Calculations on CsLi2H3O3 [P21/m] with DFT-r2SCAN yield a unit-cell edge length a of 6.309 Å, a lattice constant b of 5.294 Å and a lattice parameter c of 6.353 Å. Measurements on it find a = 6.519, b = 5.271, c = 6.401 Å (on the paper's own axes).

Calculations on an O atom occupying a Cl lattice site (site 2 of 2) in Cu2SnCl6 [R3] (1 in every 24 substituted) with r²SCAN+D3(BJ) yield a unit-cell edge length a of 6.319 Å, a lattice parameter c of 17.68 Å, a d_avg (doped site to nearest atom) of 1.770 Å and a ΔV/V (per-atom volumes) of -1.218 %.

Calculations on I substituting for S in β-CuCNS [R3m] (1 in 8) with DFT-HSE06 yield a unit-cell edge length a of 3.944 Å, a lattice parameter c of 16.65 Å, a d_avg (doped site to nearest atom) of 2.513 Å and a ΔV/V (per-atom volumes) of 4.324 %.

With DFT-r2SCAN, we obtain for a Cd atom occupying a Zn lattice site in Nb4ZnSnC2 [P-6m2] (1 in every 4 substituted) a unit-cell edge length a of 3.198 Å, a lattice parameter c of 13.90 Å, an average nearest-neighbor distance at the 12-coordinate dopant site of 3.070 Å and a ΔV/V (per-atom volumes) of 1.228 %.

With DFT-PBEsol, we obtain for a Re atom occupying a Zn lattice site (site 3 of 5) in zinc(II) sulfide [Cm] (1 in every 15 substituted) a unit-cell edge length a of 6.520 Å, a lattice constant b of 3.809 Å, a lattice parameter c of 15.60 Å, an average nearest-neighbor distance at the 4-coordinate dopant site of 2.282 Å and a ΔV/V (per-atom volumes) of 0.063 %.

With DFT-r2SCAN, we obtain for an O atom occupying a N lattice site (site 2 of 2) in Sc5MoN6 [C2/m] (1 in every 18 substituted) a unit-cell edge length a of 5.441 Å, a lattice constant b of 9.422 Å, a lattice parameter c of 5.446 Å, an average nearest-neighbor distance at the 6-coordinate dopant site of 2.273 Å and a ΔV/V (per-atom volumes) of 0.041 %.

With r²SCAN+D3(BJ), we obtain for an I atom occupying a Te lattice site in Zr3Te2 [I4/mmm] (1 in every 10 substituted) a unit-cell edge length a of 3.745 Å, a lattice parameter c of 18.17 Å, an average nearest-neighbor distance at the 5-coordinate dopant site of 3.003 Å and a ΔV/V (per-atom volumes) of 0.413 %.

With DFT-r2SCAN, we obtain for a vanadium atom occupying a Ti lattice site in K2CdTiO4 [I-4] (1 in every 4 substituted) a unit-cell edge length a of 5.931 Å, a lattice parameter c of 7.899 Å, an average nearest-neighbor distance at the 4-coordinate dopant site of 1.795 Å and a ΔV/V (per-atom volumes) of -0.361 %.